{"formula": "Li", "sg": "Fm3̄m", "xc": "r²SCAN+rVV10", "average DOS within approximately ±0.2 eV of the Fermi level [states/eV per atom]": 0.460, "⟨vF⟩ [10⁵ m/s]": 8.638}
{"formula": "HfWN2", "sg": "P-6m2", "xc": "WC", "average DOS within approximately ±0.2 eV of the Fermi level [states/eV per atom]": 0.169, "⟨vF⟩ [10⁵ m/s]": 2.767}
{"formula": "Ti₂AlC MAX phase", "case": "(0001) biaxial strain, ε = -1.5%", "xc": "PBE", "average DOS within approximately ±0.2 eV of the Fermi level [states/eV per atom]": 0.371, "E_strained − E_unstrained [meV per atom]": 6.992, "average in-plane stress (tensile positive) [GPa]": -5.355}
{"formula": "β′-MgAg", "case": "under 2.5 GPa", "xc": "LDA", "average DOS within approximately ±0.2 eV of the Fermi level [states/eV per atom]": 0.264, "⟨vF⟩ [10⁵ m/s]": 12.89}
{"formula": "NbRh₂Al", "sg": "P4/mmm", "xc": "WC", "average DOS within approximately ±0.2 eV of the Fermi level [states/eV per atom]": 0.544, "⟨vF⟩ [10⁵ m/s]": 5.671}
{"formula": "RuMo", "sg": "R3̄m", "xc": "PBEsol", "average DOS within approximately ±0.2 eV of the Fermi level [states/eV per atom]": 0.996, "⟨vF⟩ [10⁵ m/s]": 5.700}
{"formula": "PdHg₂", "sg": "P4/mmm", "xc": "LDA", "average DOS within approximately ±0.2 eV of the Fermi level [states/eV per atom]": 0.402, "⟨vF⟩ [10⁵ m/s]": 7.842, "G_VRH [GPa]": 29.20, "Young's modulus (Voigt–Reuss–Hill average) [GPa]": 79.95, "elastic tensor component C11 [GPa]": 161.2, "elastic tensor component C12 [GPa]": 34.77}
{"formula": "AuCu3-type YIn₃", "case": "(001) plane strained biaxially by +1%, remaining dimensions unchanged", "xc": "LDA", "average DOS within approximately ±0.2 eV of the Fermi level [states/eV per atom]": 0.440, "⟨vF⟩ [10⁵ m/s]": 7.433}
{"formula": "kotulskite (PdTe)", "sg": "P6₃/mmc", "xc": "PW91", "average DOS within approximately ±0.2 eV of the Fermi level [states/eV per atom]": 0.501, "⟨vF⟩ [10⁵ m/s]": 5.860}
{"formula": "Ga", "sg": "Cmce", "case": "+0.5% uniaxial strain along [100]", "xc": "r²SCAN", "average DOS within approximately ±0.2 eV of the Fermi level [states/eV per atom]": 0.162, "⟨vF⟩ [10⁵ m/s]": 8.194, "isotropically averaged Drude plasma energy [eV]": 5.650, "direction-averaged ρλ [10⁻¹⁶ Ω m²]": 19.21, "E_strained − E_unstrained [meV per atom]": 0.185, "uniaxial stress (tension positive) [GPa]": 0.295}
{"formula": "WMo₃", "sg": "P4/mmm", "xc": "PBEsol", "remark": "doubtful", "average DOS within approximately ±0.2 eV of the Fermi level [states/eV per atom]": 0.513, "⟨vF⟩ [10⁵ m/s]": 4.882}
{"formula": "bcc Ta", "case": "(001) plane strained biaxially by +1%, remaining dimensions unchanged", "xc": "PBE", "average DOS within approximately ±0.2 eV of the Fermi level [states/eV per atom]": 1.382, "⟨vF⟩ [10⁵ m/s]": 5.726, "isotropically averaged Drude plasma energy [eV]": 8.528, "ωp (basal plane) [eV]": 8.488, "intraband plasma frequency ωp (E ∥ c) [eV]": 8.608, "direction-averaged ρλ [10⁻¹⁶ Ω m²]": 4.380, "lab value": "unstrained Ta (Im-3m): plasma energy = 7.2 eV (295 K, Drude fit), plasma energy = 6.2 eV"}
{"formula": "C15 ZrMo₂", "case": "(001) biaxial strain, ε = -1.2%", "xc": "PBE", "average DOS within approximately ±0.2 eV of the Fermi level [states/eV per atom]": 0.558, "E_strained − E_unstrained [meV per atom]": 3.976, "average in-plane stress (tensile positive) [GPa]": -2.876}
{"formula": "B19 WIr", "sg": "Pmma", "case": "(001) biaxial strain, ε = -0.75%", "xc": "LDA", "average DOS within approximately ±0.2 eV of the Fermi level [states/eV per atom]": 0.615, "⟨vF⟩ [10⁵ m/s]": 5.876}
{"formula": "Ca2N", "sg": "R-3m", "xc": "revPBE", "average DOS within approximately ±0.2 eV of the Fermi level [states/eV per atom]": 0.284, "⟨vF⟩ [10⁵ m/s]": 4.909, "isotropically averaged Drude plasma energy [eV]": 2.745, "ωp (basal plane) [eV]": 3.303, "intraband plasma frequency ωp (E ∥ c) [eV]": 0.887, "direction-averaged ρλ [10⁻¹⁶ Ω m²]": 32.53, "lab value": "plasma energy = 2.78 eV (Drude-Lorentz fit to reflectivity)"}
{"formula": "NaTiSe2", "sg": "R-3m", "xc": "LDA", "average DOS within approximately ±0.2 eV of the Fermi level [states/eV per atom]": 0.687, "⟨vF⟩ [10⁵ m/s]": 2.833, "maximum local spin moment [μB]": 0.000}